Computed values

Within r²SCAN, InGa6Al5O18 (P3) is found to have a mean atomic volume of 9.4 Å3/atom.

Within r²SCAN, rock-salt MnN (Fm-3m) is found to have a mean atomic volume of 9.2 Å3/atom.

ScHf3Pt4Ge4 (P-43m) was studied in LDA, where its mean atomic volume equals 18.6 Å3/atom.

Within r²SCAN, Ni7In4 (P63/mmc) is found to have a mean atomic volume of 14.1 Å3/atom.

BaAg2GeS4 (Ama2) was studied in r2SCAN+rVV10, where its mean atomic volume equals 24.1 Å3/atom. In experiments on BaAg2GeS4 (I-42m), the volume is 23.36 Å³/atom (diffraction).

Within r²SCAN, Cr2P (P21/m) is found to have a mean atomic volume of 13.3 Å3/atom. As measured, Cr2P (Imm2) has a volume of 12.10 Å³/atom (diffraction).

RbBa2AsO (Pnma) was studied in r2SCAN+rVV10, where its mean atomic volume equals 29.9 Å3/atom.

Within r²SCAN, MgGeP2 (Pca21) is found to have a mean atomic volume of 22.1 Å3/atom.

Within r2SCAN+rVV10, LaCuTe2 (P21/c) is found to have a mean atomic volume of 27.7 Å3/atom.

RhVO4 (Cc) was studied in r²SCAN, where its mean atomic volume equals 10.3 Å3/atom.

Cu3ZnGa2Si5AsP12 (P1) was studied in r²SCAN, where its mean atomic volume equals 18.4 Å3/atom.

PtIn2Te2Se2 (P3m1) was studied in r2SCAN+rVV10, where its mean atomic volume equals 28.8 Å3/atom.

Within HSE, orthorhombic SrSnO3 (Pnma) is found to have a mean atomic volume of 13.2 Å3/atom. In the lab, it shows a volume of 13.13 Å³/atom (diffraction).

HfTe5 (Cmcm) was studied in optB86b-vdW, where its mean atomic volume equals 33.2 Å3/atom. When it is measured, the volume is 32.95 Å³/atom (diffraction).

Within r2SCAN+rVV10, Sr2ZnP2 (Cmc21) is found to have a mean atomic volume of 25.0 Å3/atom.

Within r²SCAN, Th2O2S (P-3m1) is found to have a mean atomic volume of 18.2 Å3/atom.